Computed values

At the hybrid DFT (HSE06) level, clinokurchatovite (CaMgB2O5) shows a theoretical smallest direct band-gap energy E_g,dir of 7.36 eV.
At the hybrid DFT (HSE06) level, CdZn4S5 (Imm2, No. 44) shows a theoretical smallest direct band-gap energy E_g,dir of 2.95 eV and a theoretical electronic band gap E_g with SOC included of 2.94 eV. When CdZn4S5 (alloy, F-43m) is measured, the band gap is 3.25 eV (film, 190 nm, optical absorption).
At the r2SCAN+rVV10 level, ScI3 (R-3, No. 148) shows a volume per atom of 38 Å³/atom.
According to r2SCAN+U, Ba3NiO4 (R-3, No. 148) has an elastic shear modulus of 34.4 GPa and an E of 90 GPa.
According to DFT (r2SCAN), a (10-10) slab of Zr2SnC MAX phase has a work function Φ of 3.7 eV.
At the PBEsol with spin-orbit coupling in second variation level, Hf4Fe4Ge7 (I4/mmm, No. 139) shows a MCA constant K at the PBEsol level of -0.277 MJ/m³, an anisotropy energy E_ani per magnetic atom from the PBEsol functional of -0.099 meV and an orbital moment m_L of the most magnetic atom calculated with PBEsol of 0.085 Bohr magnetons.
According to DFT (r2SCAN), Ni5O4(AsO4)2 (C2/m, No. 12) has an elastic shear modulus of 63 GPa and an E of 161 GPa.
At the DFT (r2SCAN) level, the (001) surface of V5Co (Cmmm) shows an E_surf of 2.8 J/m^2.
At the DFT (r2SCAN) level, a (103) slab of ScAsTe (Pnma, No. 62) shows an E_surf of 0.6 J/m^2.
At the DFT (r2SCAN) level, SiPN3 (P2_1, No. 4) shows an elastic shear modulus of 117 GPa and an E of 277 GPa.
At the hybrid DFT (HSE06) level, RbAuO2 (Cmcm, No. 63) shows a theoretical smallest direct band-gap energy E_g,dir of 3.75 eV.
At the DFT (r2SCAN) level, CeSiO4 (I41/amd) shows a bulk modulus B_0 of 168 GPa. In experiments on CeSiO4 (I41/amd), the bulk modulus is 171 GPa (zircon, powder, 300 K, high-pressure synchrotron XRD).
According to DFT (r2SCAN), cubic CoZrF6 has a volume per atom of 16 Å³/atom. As measured, it has a volume of 15.93 Å³/atom (diffraction).
At the DFT (r2SCAN) level, MgPt3Ga2 (P6_3/mmc, No. 194) shows a magnetization M of 0.0 Bohr magnetons per atom.
According to DFT (r2SCAN), a (21-31) slab of Sc3AlO6 (R-3, No. 148) has an E_vac − E_VBM of 6.1 eV.
At the PBEsol+DMFT at 600 K with a fixed double counting, paramagnetic level, CrGa4 (Im-3m, No. 229) shows a DMFT spectral gap in the paramagnetic state of 0.0 eV, a DMFT mass enhancement of 1.25, a linear specific-heat coefficient γ (DMFT, per f.u.) of 1.4 mJ/(mol K²), a DMFT instantaneous local magnetic moment of 1.94 Bohr magnetons and a long-time local moment from DMFT of 0.14 Bohr magnetons.